Computed values

| formula | space group | system | theory | result | experimental value |
|---|---|---|---|---|---|
| BaGaSn | P63/mmc | - | r2SCAN | crystal density 5.65 g/cm³; energy above the convex hull of competing phases -6 meV per atom; energy of cohesion 3.39 eV atom⁻¹; total DOS at the Fermi energy 0.44 per eV per atom | - |
| ZnSe | - | - | PBE | crystal density 5.09 g/cm³; energy above the convex hull of competing phases -468 meV per atom; energy of cohesion 2.58 eV atom⁻¹ | density = 5.26 g/cm³ (theoretical density), cohesive energy = 125 kcal/mol, or 2.71 eV per atom |
| Co2Al3Si3 | I-4m2 | - | r2SCAN | atomic volume 14.7 Å³/atom | - |
| Pb2SnC12ClF5 | P1 | no spin | r²SCAN+rVV10 | atomic volume 13.4 Å³/atom | - |
| PBr3Cl14 | R3 | - | r²SCAN+D4 | net spin moment 0.00 μB/atom | - |
| KAsF6 | R-3m | - | r²SCAN0 | atomic volume 13.9 Å³/atom | volume = 14.11 Å³/atom (diffraction) |
| Cs2CuHgCl6 | P42/mnm | - | a test of r²SCAN+rVV10's magnetic order (no splitting calculated) | HSE06-calculated average altermagnetic (AM) splitting of opposite-spin bands 0.000 eV | - |
| ScZr8Cd | P21/m | - | r2SCAN | atomic volume 23.1 Å³/atom | - |
| anti-Ruddlesden–Popper Ba4As2O | I4/mmm | - | r²SCAN+rVV10 | crystal density 5.23 g/cm³; energy above the convex hull of competing phases -26 meV per atom; energy of cohesion 4.36 eV atom⁻¹ | - |
| FeCrBr6 | R3 | - | r²SCAN+rVV10 | largest local moment 3.90 μ_B; magnetization 0.00 T; energy of the lowest non-ferromagnetic order relative to the ferromagnetic state -31 meV per magnetic atom | - |
| naumannite (Ag2Se) | - | - | HSEsol | theoretical E_gap 0.00 eV | band gap = 0.15 eV |
| Rb4BaAs2 | Pnma | - | a learned potential, which relaxed it where DFT didn't | MLIP-optimized volume 42.80 Å³/atom; energy of formation from structural optimisation using only a machine-learning force field -0.490 eV atom⁻¹; ML-potential energy above competing phases at the potential's own optimised structure 105 meV per atom | - |